Compound & Space group & Case & experimental value & Theory & Remark & Result \\
\hline
As3 Ga8 P3 Sb2 & Pm & [001], [010] shear strain component = +3.6% & - & PET-MAD-S 1.6 (machine-learned potential) & - & E(ε) − E(0) 2.964 meV atom⁻¹; shear component of the stress tensor 1.161 GPa \\
1T-TiTe2 & - & under biaxial strain of -2.4% in the (0001) plane, other dimensions fixed & - & rev-vdW-DF2 & without LO-TO splitting & highest Γ-point phonon frequency 282 1/cm \\
Pb2Sn4S3Se3 & P2/m & - & - & PBEsol & - & a-axis length 7.237 angstrom; unit-cell parameter b 4.176 angstrom; lattice constant c 10.22 angstrom; ρ_calc 6.574 g/cc; mean NN distance 2.938 angstrom; lattice angle β of the conventional cell 90.04 degrees \\
Ca1 Ni2 & Fd-3m & same cell size and shape as CaPd2 & - & PBE & - & electronic density of states near the Fermi level (within about 0.2 eV) 1.059 states/eV per atom; spin polarisation of the electronic states near the Fermi level -25.76 %; G_H 21.43 GPa; Young's modulus (Voigt–Reuss–Hill average) 51.64 GPa; elastic stiffness coefficient c11 53.89 GPa; elastic stiffness coefficient c12 16.82 GPa \\
N6 Nb5 & P63/mcm & - & volume = 11.02 Å³/atom (diffraction) & PBE & - & atomic volume 11.2 Å³ per atom \\
Ni1 Pt1 W1 & Imm2 & [001], [100] shear strain component = +1.2% & - & PBE & - & electronic density of states near the Fermi level (within about 0.2 eV) 0.582 states/eV per atom; Fermi-surface average of v_F 4.585 10⁵ m/s \\
Al1 Sc3 & P63/mmc & - & - & PET-OMAD-S (machine-learned potential) & - & atomic volume 21.0 Å³ per atom \\
Al1 In1 P2 & P-4m2 & +0.5% [110] uniaxial strain & - & GFN1-xTB (tight binding) & - & E(ε) − E(0) 0.104 meV atom⁻¹; uniaxial stress σ (positive in tension) 0.281 GPa \\